First-principles data

WC gives the zinc blende SnC (110) surface (H-capped slab of thickness 5.4 Å) (remark: doubtful: it includes the strain energy of another functional's geometry) a γ (relative to bulk and molecular H$_2$) of -0.286 J/m^2. PBE predicts that the (110) surface of AuCdSb (F-43m) (9.4 Å film) has an E$_{surf}$ of 0.44 J/m^2. In experiments on SnSe2 (P-3m1), the volume is 25.73 Å³/atom (diffraction). PBE+D3(BJ) gives 4H-SnSe2 (P63mc) a cell volume per atom of 25.4 Å³/atom. HSEsol predicts that the ThSiO$_4$ (110) surface (I4$_1$/amd) (t$_{film}$ = 7.6 Å) has a calculated energy gap of 5.62 eV.